DFT results

r²SCAN gives CaGeO3 [I41/a] a volume of 12 Å³ per atom. Measurements on CaGeO3 (Pnma) find a volume of 10.32 Å³/atom (diffraction).
HSE06 gives triclinic Ca1 F1 La1 O4 [P1, triclinic] a highest vibration at Γ, without the longitudinal shift, in HSE06 of 1000 cm⁻¹, a scattering efficiency of the strongest Raman line above 50 cm⁻¹ in HSE06 of 89.5 10⁻⁹ per cm and steradian, a scattering efficiency of all the Raman lines above 50 cm⁻¹, longitudinal ones aside, in HSE06 of 279.8 10⁻⁹ per cm and steradian, a share of the strongest Raman line in the spectrum's area, in HSE06 of 32 % and a frequency of the strongest Raman line in HSE06 of 1000 cm⁻¹.
r²SCAN predicts that Na2SnNb3O9 [P3c1] has a root-mean-square Fermi velocity of 4.59 10⁵ m/s.
r2SCAN+rVV10 predicts that rhombohedral Ga1 Sb1 Te1 Zn1 [R3m, rhombohedral] has a calculated band gap of 0.9 eV.
r²SCAN gives ErScZr2Ru4 [P4mm] a formation energy of -0.7 eV per atom.
r²SCAN gives Heusler Ru$_{2}$HfSn a volume of 16 Å³ per atom.
r2SCAN+U predicts that 3R-CuScO$_{2}$ has a volume of 13 Å³ per atom. In experiments on it, the volume is 12.75 Å³/atom (diffraction).
HSE06 gives GeSi [P3112] a calculated least direct gap of 2.40 eV and a calculated band gap with spin-orbit coupling of 1.92 eV. In experiments on Si0.5Ge0.5 (alloy, amorphous), the optical gap is 1.45 eV (film, hydrogenated a-Si,Ge:H, about 50 at.% Ge, glow discharge, Tauc plot).